We ran r2SCAN+rVV10 on CsRbAgNbS₄ in No. 15 and found that its interband spacing to the next-higher band at the electron band edge is 0.09 eV, its minimum splitting between the top two valence bands near the VBM is 0.00 eV, its m_h* along the lightest direction is 0.91 mₑ, its m_h* along the heaviest direction is 29.02 mₑ, its magnitude of the exchange splitting of the valence band edge is 0.00 eV and its vertical energy spacing from the valence band edge to the next band below is 0.09 eV.
When SrZn₁₁ in No. 141 is calculated with r2SCAN+rVV10, the particle elongation (Gibbs–Wulff construction) is 1.03, the flatness of the equilibrium crystal habit is 1, the largest {hkl} Wulff area fraction is 24 %, the mean specific surface energy of the Wulff polyhedron is 1.30 J m-2, the E_form (5 nm NP) is -0.052 eV per atom and the Wulff crystal sphericity is 0.98.
We ran r²SCAN on ZnSc₄N₃ in No. 194 and found that its net magnetization is 0.0 μB per atom.
When CsCl-type LuRh is calculated with r²SCAN, the formation energy per atom is -1.0 eV per atom.
When Al₂CmN₃ in No. 36 is calculated with HSE06, the calculated smallest direct band-gap energy E_g,dir is 2.36 eV and the calculated band gap with SOC is 2.25 eV.
Measurements on HfB2 (P6/mmm) find a volume of 9.90 Å³/atom (diffraction). We ran r²SCAN on hexagonal HfB₂ and found that its average volume per atom is 10 Å³ per atom.
When Sr23HgZr4O32 in Cmmm is calculated with PBE0, the mass density is 4.97 g/cc.
When Sr3CaTa2O9 in P21/c is calculated with HSE06, the calculated bandgap is 5.4 eV.
When Mo₂TcGe₃Si₃ in No. 67 is calculated with r²SCAN, the net magnetization is 0.0 μB per atom.
When a (102)-oriented YbTi₈O₆ surface in No. 10 is calculated with r²SCAN, the workfunction is 3.5 eV.
In the lab, Fe (Im-3m) shows a density of 7.86 g/cm³ (pure) and a cohesive energy of 406 kJ/mol (heat of atomization). We ran r²SCAN on Fe in No. 47 and found that its mass density is 7.70 g/cc, its E_compound − E_competing phases is 72 meV atom⁻¹, its cohesive energy of the solid is 4.59 eV per atom and its total DOS at the Fermi energy is 0.69 per eV per atom.
We ran r2SCAN+rVV10 on MoIn16Al16Sb31 in Cmm2 and found that its average volume per atom is 31 Å³ per atom.
We ran r²SCAN on a (100)-oriented CaLuTl₂ surface in No. 123 and found that its DFT-r2SCAN adsorption energy of atomic nitrogen is -1.66 eV.
We ran r2SCAN+U on GaTi₂Sn₈TaO₁₆ in No. 21 and found that its net magnetization is 0.0 μB per atom.
We ran r²SCAN on a (110)-oriented HfTa₃Si₂ surface in No. 42 and found that its workfunction is 3.9 eV.
We ran G0W0 with spin-orbit coupling on Ca₂Be₂As₂S in No. 166 and found that its calculated bandgap is 1.9 eV.